Calculated properties

formula & symmetry & case & measured & functional & remark & result \\
\hline
rammelsbergite (NiAs$_2$) & Pnnm & (010) facet, 14.4 Å thin film & - & GGA-PBEsol & - & near-Fermi-level density of states (DOS, window half-width ≈ 0.2 eV) 0.425 states/eV per atom \\
ordered Mg$_{0.5}$Hg$_{0.5}$Se & P$\bar{4}$m2 & - & - & GGA-PBEsol & - & V/N 27.5 Å3/atom \\
BaSrZrTiO$_6$ & Pmmm & - & - & GGA-PBE & - & electron effective mass 0.64 mₑ \\
GeBi2Te4 & R-3m & - & band gap = 0.2 eV & HSEsol & - & calculated band-gap energy 0.86 eV \\
Sn$_2$NBr & Pmn2$_1$ & sheet, 2L & - & PBE+D3(BJ) & - & avg. NN distance r$_{NN}$ 2.386 Å; vertical distance between the top and bottom atoms 19.50 Å; mean interlayer distance 10.92 Å \\
ordered Na$_{0.75}$Li$_{0.25}$H & Pm$\bar{3}$m & - & - & vdW-DF-cx & - & K$_0$ 23 GPa \\
chalcopyrite AgInS$_2$ & - & (110) facet, 8.4 Å thin film & bulk AgInS2 (chalcopyrite, I-42d): band gap = 1.9 eV (298 K, low-temperature form) & HSE06@PBE & - & calculated band-gap energy 2.25 eV \\
Y$_2$Sc$_2$AlIn$_3$N$_8$ & P2 & - & - & optB88-vdW & doubtful: it includes the strain energy of another functional's geometry & ΔH$_f$ -1.06 eV per atom \\